MoP2Ti (space group #164) by DFT-PBEsol → formation energy -1.0 eV/atom
AgSnBi (space group F-43m) by DFT-PBEsol → formation energy 0.0 eV/atom
Ga2ScSrZn2 (space group #164) by PET-OMat-S (machine-learned potential) → formation energy -0.5 eV/atom
Sc2GaAlN4 (space group C2/m) by DFT (LDA) (remark: doubtful: it includes the strain energy of another functional's geometry) → formation energy -1.6 eV/atom
SSnTe (space group #12) by DFT (r2SCAN) (remark: doubtful: it includes the strain energy of another functional's geometry) → formation energy -0.3 eV/atom
Pt2PdGe (space group Fmmm) by PET-OMat-S (machine-learned potential) → formation energy -0.4 eV/atom
InGa5P3Bi3 (space group P3m1) by vdW-DF3-opt2 (remark: doubtful: it includes the strain energy of another functional's geometry) → formation energy 0.0 eV/atom
BrH4IRb6 (space group #12) by r2SCAN+rVV10 → formation energy -0.8 eV/atom
Al4GaPt (space group #123) by DFT-PBEsol → formation energy -0.5 eV/atom
AlB2-type B2Sc by mBEEF → formation energy -0.8 eV/atom; vs measured: formation enthalpy -307 kJ/mol (298 K, solute-solvent drop calorimetry)
Ca2HgZnS4 (space group R3m) by vdW-DF2 → formation energy -1.5 eV/atom
PdSiY2 (space group #38) by hybrid DFT (HSE06) → formation energy -1.0 eV/atom